Computed values

## Bi2Sb2STe5 in Cm, sheet, 2 layers
rev-vdW-DF2 results
ionization energy: 5.2 eV

## Li₂AgTlCl₆ in No. 146, Sn_Tl center, 1 in every 4 substituted
SevenNet-0 (machine-learned potential) results
substitution energy: -1.7 eV

## Hg₂Zn₄STe₅ in No. 1, Cu_Zn center (site 4 of 4), 1 in every 12 substituted
DFT-r2SCAN results
lattice constant a: 4.331 Å
lattice constant b: 8.691 Å
lattice constant c: 9.703 Å
mean distance from the doped site to its nearest neighbour: 2.264 Å
change in volume per atom: -0.913 %

## Bi₅SbS₄Te₅ in No. 8
r2SCAN+D3(BJ) results
electron effective mass: 0.19 electron masses

## (110) Y₃AlN surface in No. 63, 13.6 Å thick layer
HSEsol results
remark: doubtful: it includes the strain energy of another functional's geometry
surface energy: 1.2 J/m²

## Mg₃HgSe₄ in No. 215
DFT-r2SCAN results
formation energy: -1.2 eV per atom

## MoIr2, (001) film, about 11 Å thick ({0001} on the underlying hexagonal axes), with Ni for the outermost Ir
DFT-r2SCAN results
density of states within about 0.2 eV of the Fermi level: 0.909 states/eV per atom

## (100) RuWO₅ surface in No. 51, 7.7 Å thick layer
DFT-PBEsol results
surface energy: 0.9 J/m²

## MgHgZn2S4 in R3m
DFT-PBEsol results
calculated band gap: 0.9 eV

## Hf2TaSe6, neutral Hf vacancy in a sheet, 27-atom cell, from the pure elements
DFT-HSE06 results
remark: doubtful: it includes the strain energy of another functional's geometry
formation energy: 5.6 eV

## NbV₆Mo₂, (001)-cut slab, slab thickness of about 9 Å, indexed in the ordered cell, V atoms nearest the surface replaced with Ta
DFT-HSE06 results
calculated band gap: 0.0 eV

## Ti2W in I4/mmm
DFT-r2SCAN results
formation energy: 0.1 eV per atom

## (110) W₃MoCr₂ surface in No. 123, 8.6 Å thick layer
DFT-r2SCAN results
density of states within about 0.2 eV of the Fermi level: 0.852 states/eV per atom

## C40 titanium disilicide
PET-MAD-S 1.6 (machine-learned potential) results
formation energy: -0.5 eV per atom
measured: TiSi2 (Fddd): formation enthalpy -160 kJ/mol (mass spectrometry)

## Sc₅GeS₅ in No. 12
DFT-PBEsol results
bulk modulus: 84 GPa

## Pt (platinum) in No. 194, (0001) surface, 11.5 Å thick layer
MEAM (force field) results
surface energy: 1.7 J/m²
measured: Pt (Fm-3m): mean surface energy 2.49 J/m² (by extrapolating the liquid's surface tension to 0 K)

## C40 CrSi2 in P6222, Au substituting for Cr, 1 in 9
LAK results
remark: doubtful
net spin moment of the cell: 1 μB
largest spin moment on one atom: 0.947 μB

## YbPd₂Si₂ in No. 139, V_Yb× center, 25 atoms per supercell, pure elements as reference
DFT-PBEsol results
formation energy: 3.9 eV

## MoCu₅ in No. 123
HSE12s results
calculated band gap: 0.0 eV

## Sc₄Pt₂Zn in No. 166, Mg_Sc center (11-fold site), 1 in every 16 substituted
DFT-HSE06 results
density of states within about 0.4 eV of the Fermi level: 0.530 states/eV per atom

## SrCo₄RhP₂ in No. 71
DFT-r2SCAN results
transverse speed of sound in a polycrystal: 3.365 km/s
elastic Debye temperature: 464.6 K

## HfPt₉Sn₂ in No. 123, Au_Pt center (site 3 of 4), 1 in every 36 substituted
optB88-vdW results
remark: doubtful: it includes the strain energy of another functional's geometry
substitution energy: 0.6 eV

## Ba₃SrTa₂O₉ in No. 164, C_O center (6-fold site), doped with 11.1% carbon
DFT-PBEsol results
net spin moment of the cell: 2 μB

## Ba₅Nb₄O₁₅ in No. 164
DFT-r2SCAN results
calculated widest gap near the Fermi level: 3.186 eV
calculated gap between filled and empty levels: 3.186 eV
measured: band gap 3.59 eV (powder, UV-vis diffuse reflectance)